First-principles data

Ni<sub>2</sub>SiO<sub>4</sub> spinel, +0.8% biaxial strain in the (110) plane; r2SCAN+rVV10; max. atomic spin moment m<sub>s</sub> 1.683 μ_B; strain energy per atom 1.447 meV per atom; direction-averaged in-plane stress σ<sub>ip</sub> (positive for tension) 3.123 GPa; vs expt.: unstrained Ni2SiO4 (Pnma): ordered moment = 2.08 μB (for Ni, 2 K, neutron powder diffraction)
ScGe<sub>2</sub>NbO<sub>6</sub> [Amm2]; DFT (r2SCAN) (remark: without LO-TO splitting); ω<sub>max</sub>(Γ) 755 cm^-1
NbPdPt [Imm2], on the lattice of NbCoPd; r2SCAN+rVV10; DOS within ~0.2 eV of E<sub>F</sub> 0.541 states/eV per atom; average v<sub>F</sub> 4.558 10⁵ m/s
BaZnGa<sub>2</sub>Al [I-4m2]; DFT (r2SCAN); mean atomic volume 22 Å3/atom
HfPt<sub>2</sub>Au [I4/mmm], -0.5% biaxial strain in the (001) plane; hybrid DFT (HSE06) (remark: without LO-TO splitting); ω<sub>max</sub>(Γ) 152 cm^-1
BeZn<sub>5</sub>S<sub>4</sub>Te<sub>2</sub> [Cm]; DFT (r2SCAN); reciprocal of the direction-averaged inverse hole effective mass 0.474 m_0
KMg4SbBi2 [P4/mmm]; PBEsol+D3(BJ); lowest zone-centre optic mode frequency (negative when imaginary) 44.47 cm^-1
WAg<sub>2</sub>Ni [Pmmm]; DFT-PBEsol; mean atomic volume 15 Å3/atom
TlScF<sub>6</sub> [R-3], +2.4% uniaxial strain along [0001]; DFT-PBEsol (remark: without LO-TO splitting); ω<sub>max</sub>(Γ) 577 cm^-1
W<sub>2</sub>IrRh [Cmmm]; DFT (r2SCAN); mean atomic volume 15 Å3/atom
HgBr<sub>2</sub> [P3m1]; rVV10; mean atomic volume 30 Å3/atom; vs expt.: HgBr2 (Cmc21): volume = 32.73 Å³/atom (diffraction)
In2GaP2Sb [P3m1]; DFT (r2SCAN); DOS within ~0.2 eV of E<sub>F</sub> 0.071 states/eV per atom; Hill shear modulus 29.13 GPa; Hill-averaged Young's modulus 75.08 GPa; C<sub>11</sub> 96.75 GPa; C<sub>12</sub> 41.35 GPa; C<sub>13</sub> 33.53 GPa
ordered In<sub>0.4</sub>Ga<sub>0.6</sub>As [I-4m2]; hybrid DFT (HSE06); theoretical direct gap E<sub>g</sub>,dir 0.779 eV; vs expt.: In0.4Ga0.6As (alloy, F-43m): band gap = 0.9 eV (polycrystal, direct, n-type, extrapolated to 0 K, optical absorption)
K<sub>3</sub>SbTe<sub>3</sub> [R3m]; MGGAC; reciprocal of the direction-averaged inverse hole effective mass 0.763 m_0
Fe<sub>6</sub>ZnGe [P4/mmm], +0.8% biaxial strain in the (001) plane; DFT (LDA); net magnetic moment μ 1.7 μ_B/atom
NaTlI<sub>2</sub> [R3m]; PET-MAD-S 1.6 (machine-learned potential); incompressibility 15 GPa
HfZrV<sub>2</sub>Si<sub>2</sub> [I4mm]; hybrid DFT (HSE06); incompressibility 171 GPa
WMoN [P4/nmm], on the lattice of VMoN; WC; DOS within ~0.2 eV of E<sub>F</sub> 0.468 states/eV per atom
cassiterite (SnO<sub>2</sub>), -2.4% biaxial strain in the (100) plane; rigid-ion Morse (force field) (remark: without LO-TO splitting); ω<sub>max</sub>(Γ) 879 cm^-1; vs expt.: unstrained SnO2 (rutile, P42/mnm): highest zone-centre phonon = 777 cm⁻¹ (single crystal, B2g mode)
Cu<sub>2</sub>TlBSe<sub>4</sub> [I-4]; hybrid DFT (HSE06); formation energy per atom -0.3 eV per atom
ordered Sn<sub>0.5</sub>Ge<sub>3.5</sub>C [I-4m2], -1% biaxial strain in the (100) plane; DFT (LDA); strain energy per atom 0.553 meV per atom; direction-averaged in-plane stress σ<sub>ip</sub> (positive for tension) -0.557 GPa
ZrCl<sub>4</sub> [I-42m], at 8 GPa; HISS; theoretical VBM–CBM gap 5.6 eV
Hf2InC [R-3m]; hybrid DFT (HSE06); lowest zone-centre optic mode frequency (negative when imaginary) 83.19 cm^-1
K<sub>2</sub>TeCl<sub>4</sub> [I4/mmm]; PET-MAD-S 1.6 (machine-learned potential); mean atomic volume 31 Å3/atom
NaAgYInI<sub>6</sub> [R3]; DFT-PBEsol (remark: without LO-TO splitting); ω<sub>max</sub>(Γ) 160 cm^-1
CaAlNbIr2 [I-4m2]; PBEsol+DMFT; largest lasting magnetic moment of any d shell in the paramagnetic regime 0.121 μ_B; maximum instantaneous local moment of a d shell 1.722 μ_B; quasiparticle mass renormalisation 1.044
InSeH [P1]; HISS; theoretical direct gap E<sub>g</sub>,dir 2.353 eV
TiNbSe [P4/nmm]; rVV10; mean atomic volume 19 Å3/atom
CsZn₄BiAs₂ [P4/mmm, #123], -2% uniaxial strain along [001]; HISS (remark: doubtful); theoretical direct gap E<sub>g</sub>,dir 0.284 eV
HfTiMoNi [P4mm]; DFT (r2SCAN); electron-phonon resistivity at 300 K 27 uOhm cm
Ir2PdZn3 [P4/mmm]; DFT (r2SCAN); lattice parameter along the a axis 3.017 Å; c-axis length 8.988 Å; density ρ 13.94 g/cm³; avg. NN distance r<sub>NN</sub> 2.597 Å; mean separation ⟨d⟩ between palladium and its 14 closest neighbors 2.793 Å
SrAl<sub>2</sub>S<sub>4</sub> [I422]; DFT (r2SCAN) (remark: doubtful: two programs disagree under PBEsol); reciprocal of the direction-averaged inverse hole effective mass 1.381 m_0